Crystal & Symmetry & System & Method & Remark & Result & expt. \\
\hline
Zn$_3$PI$_3$ & Pm & under uniaxial strain of -3.6% in the [100] direction & DFT (PBEsol) & - & atomic volume 28 Å^3/atom & - \\
M'-YTaO$_4$ & P2/c & (100) plane strained biaxially by +2% & TASK & - & calculated lowest direct band-gap energy E$_{dir}$ 5.487 eV & unstrained YTaO4 (C2/c): optical gap = 5.0 eV (single crystal, absorption edge from Tauc plots of polarized transmittance) \\
Ag$_2$CuSbS$_4$ & I-42m & - & DFT (r2SCAN) & - & atomic volume 22 Å^3/atom & - \\
ScAlN$_2$ & P-3m1 & - & PET-OMAD-S (machine-learned potential) & - & Voigt–Reuss–Hill shear modulus 165.3 GPa; Young's modulus E in the Hill approximation 396.5 GPa; C$_{11}$ 453.0 GPa; C$_{12}$ 113.8 GPa; C$_{13}$ 82.21 GPa; C$_{33}$ 517.5 GPa & - \\
Y$_2$RuAgC & P4/mmm & - & MACE-MPA-0 (machine-learned potential) & - & minimum optical phonon frequency ω$_{min}$ at the Γ point (imaginary modes negative) 64.68 cm^-1 & - \\
hexagonal VSi$_2$ & - & - & DFT (r2SCAN) & without LO-TO splitting & highest-frequency Γ mode without LO–TO splitting 428 cm^-1 & - \\
KTaF$_6$ & R-3m & in the unit cell of TlTaF$_6$ & DFT (PBEsol) & - & calculated bandgap energy 6.3 eV & - \\
Mo$_3$Cu & Immm & - & EAM (force field) & doubtful: it relaxed to a cell whose proportions differ from the given one's by over 8%; without LO-TO splitting & highest-frequency Γ mode without LO–TO splitting 268 cm^-1 & - \\
Ga$_2$AlAs$_3$ & C222 & - & optB86b-vdW & doubtful: it includes the strain energy of another functional's geometry & formation enthalpy -0.4 eV per atom & - \\
TaNb$_2$Te$_6$H$_3$ & Cm & - & DFT (LDA) & - & formation enthalpy -0.6 eV per atom & - \\
CsVCl$_6$ & R-3 & - & DFT (r2SCAN) & without LO-TO splitting & highest-frequency Γ mode without LO–TO splitting 345 cm^-1 & - \\
In$_3$AlP$_2$Sb$_2$ & Cm & - & OFR2 & - & formation enthalpy -0.2 eV per atom & - \\